First-principles data

dilithium metasilicate [C2/m] / r2SCAN, harmonic / r2SCAN-calculated lowest optical vibrational frequency at Γ (minus sign for imaginary modes) 201 cm⁻¹ / r2SCAN wavenumber of the highest optical mode at Γ excluding the non-analytical term 820 cm⁻¹ / lowest wavenumber of the cell-doubling phonons calculated with r2SCAN (negative if imaginary) 115 cm⁻¹ / largest imaginary phonon frequency (r2SCAN, given as negative, 0 if none) 0 cm⁻¹ / max. phonon freq. (r2SCAN) 953 cm⁻¹ / mean phonon wavenumber at the r²SCAN level 493 cm⁻¹
Ta3MoTc3 [Cmmm] / r2SCAN, harmonic / r2SCAN-calculated lowest optical vibrational frequency at Γ (minus sign for imaginary modes) 57 cm⁻¹ / r2SCAN wavenumber of the highest optical mode at Γ excluding the non-analytical term 254 cm⁻¹ / lowest wavenumber of the cell-doubling phonons calculated with r2SCAN (negative if imaginary) 29 cm⁻¹ / largest imaginary phonon frequency (r2SCAN, given as negative, 0 if none) 0 cm⁻¹ / max. phonon freq. (r2SCAN) 265 cm⁻¹ / mean phonon wavenumber at the r²SCAN level 184 cm⁻¹
NiAs-type ScTe [P63/mmc] / r2SCAN, harmonic / r2SCAN-calculated lowest optical vibrational frequency at Γ (minus sign for imaginary modes) 119 cm⁻¹ / r2SCAN wavenumber of the highest optical mode at Γ excluding the non-analytical term 211 cm⁻¹ / lowest wavenumber of the cell-doubling phonons calculated with r2SCAN (negative if imaginary) 53 cm⁻¹ / largest imaginary phonon frequency (r2SCAN, given as negative, 0 if none) 0 cm⁻¹ / max. phonon freq. (r2SCAN) 216 cm⁻¹ / mean phonon wavenumber at the r²SCAN level 142 cm⁻¹
WY2N4 [Pnma] / r2SCAN, harmonic / r2SCAN-calculated lowest optical vibrational frequency at Γ (minus sign for imaginary modes) 50 cm⁻¹ / r2SCAN wavenumber of the highest optical mode at Γ excluding the non-analytical term 915 cm⁻¹ / lowest wavenumber of the cell-doubling phonons calculated with r2SCAN (negative if imaginary) 43 cm⁻¹ / largest imaginary phonon frequency (r2SCAN, given as negative, 0 if none) 0 cm⁻¹ / max. phonon freq. (r2SCAN) 917 cm⁻¹ / mean phonon wavenumber at the r²SCAN level 373 cm⁻¹
alpha-BiB3O6 [C2] / r2SCAN, harmonic / r2SCAN-calculated lowest optical vibrational frequency at Γ (minus sign for imaginary modes) 134 cm⁻¹ / r2SCAN wavenumber of the highest optical mode at Γ excluding the non-analytical term 1476 cm⁻¹ / lowest wavenumber of the cell-doubling phonons calculated with r2SCAN (negative if imaginary) 30 cm⁻¹ / largest imaginary phonon frequency (r2SCAN, given as negative, 0 if none) 0 cm⁻¹ / max. phonon freq. (r2SCAN) 1526 cm⁻¹ / mean phonon wavenumber at the r²SCAN level 604 cm⁻¹; vs expt.: highest zone-centre phonon 1484 cm⁻¹ (single crystal, 300 K, polarized infrared reflectivity)
Zr4MoN2 [I4/mmm] / r2SCAN, harmonic / r2SCAN-calculated lowest optical vibrational frequency at Γ (minus sign for imaginary modes) 93 cm⁻¹ / r2SCAN wavenumber of the highest optical mode at Γ excluding the non-analytical term 455 cm⁻¹ / lowest wavenumber of the cell-doubling phonons calculated with r2SCAN (negative if imaginary) 37 cm⁻¹ / largest imaginary phonon frequency (r2SCAN, given as negative, 0 if none) 0 cm⁻¹ / max. phonon freq. (r2SCAN) 494 cm⁻¹ / mean phonon wavenumber at the r²SCAN level 252 cm⁻¹
LaAuAl4Ge2 [R-3m], element: Au / r2SCAN, harmonic / r2SCAN-calculated lowest optical vibrational frequency at Γ (minus sign for imaginary modes) 55 cm⁻¹ / r2SCAN wavenumber of the highest optical mode at Γ excluding the non-analytical term 298 cm⁻¹ / lowest wavenumber of the cell-doubling phonons calculated with r2SCAN (negative if imaginary) 38 cm⁻¹ / largest imaginary phonon frequency (r2SCAN, given as negative, 0 if none) 0 cm⁻¹ / max. phonon freq. (r2SCAN) 364 cm⁻¹ / mean phonon wavenumber at the r²SCAN level 196 cm⁻¹
HfPtO4 [Cmmm] / r2SCAN, harmonic / r2SCAN-calculated lowest optical vibrational frequency at Γ (minus sign for imaginary modes) 120 cm⁻¹ / r2SCAN wavenumber of the highest optical mode at Γ excluding the non-analytical term 797 cm⁻¹ / lowest wavenumber of the cell-doubling phonons calculated with r2SCAN (negative if imaginary) -54 cm⁻¹ / largest imaginary phonon frequency (r2SCAN, given as negative, 0 if none) -54 cm⁻¹ / max. phonon freq. (r2SCAN) 812 cm⁻¹
Ca7Pb6La2Ge6Si3O34 [P-6] / r2SCAN, harmonic / r2SCAN-calculated lowest optical vibrational frequency at Γ (minus sign for imaginary modes) 38 cm⁻¹ / r2SCAN wavenumber of the highest optical mode at Γ excluding the non-analytical term 1062 cm⁻¹ / lowest wavenumber of the cell-doubling phonons calculated with r2SCAN (negative if imaginary) 31 cm⁻¹ / largest imaginary phonon frequency (r2SCAN, given as negative, 0 if none) 0 cm⁻¹ / max. phonon freq. (r2SCAN) 1062 cm⁻¹ / mean phonon wavenumber at the r²SCAN level 354 cm⁻¹
CoZnSe2 [P-4m2] / harmonic phonons (r2SCAN, with PBEsol+U's Born charges) / r2SCAN-calculated lowest optical vibrational frequency at Γ (minus sign for imaginary modes) 79 cm⁻¹ / r2SCAN wavenumber of the highest optical mode at Γ excluding the non-analytical term 251 cm⁻¹ / lowest wavenumber of the cell-doubling phonons calculated with r2SCAN (negative if imaginary) 55 cm⁻¹ / largest imaginary phonon frequency (r2SCAN, given as negative, 0 if none) 0 cm⁻¹ / max. phonon freq. (r2SCAN) 263 cm⁻¹ / mean phonon wavenumber at the r²SCAN level 163 cm⁻¹
TlPb2 [P-3m1] / r2SCAN, harmonic / r2SCAN-calculated lowest optical vibrational frequency at Γ (minus sign for imaginary modes) 26 cm⁻¹ / r2SCAN wavenumber of the highest optical mode at Γ excluding the non-analytical term 61 cm⁻¹ / lowest wavenumber of the cell-doubling phonons calculated with r2SCAN (negative if imaginary) 14 cm⁻¹ / largest imaginary phonon frequency (r2SCAN, given as negative, 0 if none) 0 cm⁻¹ / max. phonon freq. (r2SCAN) 71 cm⁻¹ / mean phonon wavenumber at the r²SCAN level 44 cm⁻¹
AgBi3O6 [P21/c] / r2SCAN, harmonic / r2SCAN-calculated lowest optical vibrational frequency at Γ (minus sign for imaginary modes) 35 cm⁻¹ / r2SCAN wavenumber of the highest optical mode at Γ excluding the non-analytical term 548 cm⁻¹ / lowest wavenumber of the cell-doubling phonons calculated with r2SCAN (negative if imaginary) 27 cm⁻¹ / largest imaginary phonon frequency (r2SCAN, given as negative, 0 if none) 0 cm⁻¹ / max. phonon freq. (r2SCAN) 585 cm⁻¹ / mean phonon wavenumber at the r²SCAN level 248 cm⁻¹
GaLuCs2O4 [P1] / r2SCAN, harmonic / r2SCAN-calculated lowest optical vibrational frequency at Γ (minus sign for imaginary modes) 15 cm⁻¹ / r2SCAN wavenumber of the highest optical mode at Γ excluding the non-analytical term 825 cm⁻¹ / lowest wavenumber of the cell-doubling phonons calculated with r2SCAN (negative if imaginary) -15 cm⁻¹ / max. phonon freq. (r2SCAN) 825 cm⁻¹
Nb3TiTe3I5 [R3m] / r2SCAN+rVV10, harmonic / r2SCAN-calculated lowest optical vibrational frequency at Γ (minus sign for imaginary modes) 62 cm⁻¹ / r2SCAN wavenumber of the highest optical mode at Γ excluding the non-analytical term 272 cm⁻¹ / lowest wavenumber of the cell-doubling phonons calculated with r2SCAN (negative if imaginary) 36 cm⁻¹ / largest imaginary phonon frequency (r2SCAN, given as negative, 0 if none) 0 cm⁻¹ / max. phonon freq. (r2SCAN) 273 cm⁻¹ / mean phonon wavenumber at the r²SCAN level 135 cm⁻¹
beryllium telluride [F-43m] / r2SCAN, harmonic / r2SCAN-calculated lowest optical vibrational frequency at Γ (minus sign for imaginary modes) 455 cm⁻¹ / r2SCAN wavenumber of the highest optical mode at Γ excluding the non-analytical term 455 cm⁻¹ / lowest wavenumber of the cell-doubling phonons calculated with r2SCAN (negative if imaginary) 72 cm⁻¹ / largest imaginary phonon frequency (r2SCAN, given as negative, 0 if none) 0 cm⁻¹ / max. phonon freq. (r2SCAN) 537 cm⁻¹ / mean phonon wavenumber at the r²SCAN level 280 cm⁻¹; vs expt.: BeTe (F-43m): highest zone-centre phonon 461 cm⁻¹ (film, Raman scattering)
Zr7N6Cl2 [P-3m1] / r2SCAN+rVV10, harmonic / r2SCAN-calculated lowest optical vibrational frequency at Γ (minus sign for imaginary modes) 44 cm⁻¹ / r2SCAN wavenumber of the highest optical mode at Γ excluding the non-analytical term 541 cm⁻¹ / lowest wavenumber of the cell-doubling phonons calculated with r2SCAN (negative if imaginary) 9 cm⁻¹ / largest imaginary phonon frequency (r2SCAN, given as negative, 0 if none) 0 cm⁻¹ / max. phonon freq. (r2SCAN) 548 cm⁻¹ / mean phonon wavenumber at the r²SCAN level 304 cm⁻¹